Computed values

| Compound | Space group | Case | Functional | Remark | Net moment [μB/atom] | observed |
|---|---|---|---|---|---|---|
| Cs2MoBr5 | P4/mmm | - | HSE06 | not the ground state | 0.38 | - |
| YMn2Ge2 | I4/mmm | - | BEEF-vdW | - | 0.83 | - |
| SrVP2O8 | C2/m | - | PBEsol | - | 0.08 | - |
| Ba3NiO4 | R-3c | - | TASK | - | 0.25 | - |
| MnPtNi2 | P4/mmm | - | LDA | - | 0.97 | - |
| MgScCoNi3 | R3m | - | r²SCAN+rVV10 | - | 0.38 | - |
| FeCo2Sb | I4/mmm | - | LDA | - | 1.01 | - |
| AlB2-type CrB2 | P6/mmm | [1-100]–[11-20] shear strain: +0.75% | LAK | - | 0.72 | - |
| GdTmIn | P6_3/mmc | - | r²SCAN | - | 2.99 | - |
| DyIrSi3 | I4mm | +2% strain along the [100] axis, no transverse cell relaxation | HSE06 | - | 0.99 | - |
| stannite Cu2MnSnS4 | I-42m | +1.5% biaxial strain in the (110) plane | r²SCAN | - | 0.62 | unstrained Cu2MnSnS4 (I-42m): saturation moment per atom = 0.5875 μB (in a saturating field, 1.4 K, vibrating-sample magnetometry) |
| CsReCl6 | R-3 | - | r²SCAN | - | 0.25 | - |
| Hf2MnVPt4 | Cmmm | in the Mo2MnVPt4 lattice | N12 | - | 0.28 | - |
| IrPdO4 | Cmmm | (001) plane strained biaxially by +2.25% | r²SCAN | - | 0.21 | - |
| RuCu2Ag | F-43m | - | TPSS | - | 0.38 | - |
| GdCuO2 | P63/mmc | -3% biaxial strain in the (0001) plane, other dimensions held | r²SCAN | - | 1.75 | - |
| Mn2HgSeTe2 | Cm | - | PBEsol | not the ground state | 1.64 | - |
| Ti2Ag4Ni2B | I4/mmm | - | r²SCAN+rVV10 | - | 0.47 | - |
| Co2IrZn | P4/mmm | - | WC | - | 0.97 | - |
| L12 CrNi3 | Pm-3m | uniaxial [001] strain of +1% | AM05 | - | 0.53 | - |
| 2H-VTe2 | - | - | HSE03 | - | 0.33 | - |
| Mn3Pt | R-3m | - | HSE06 | doubtful: the cells may be in different spin or electronic states, so their differences needn't come from the stated change | 2.94 | - |
| CrFeF6 | R-3 | - | PBEsol+U | not the ground state | 1.00 | - |
| NaTlFe2O4 | C2 | - | r²SCAN | doubtful: it relaxed to a cell whose proportions differ from the given one's by over 8% | 0.00 | - |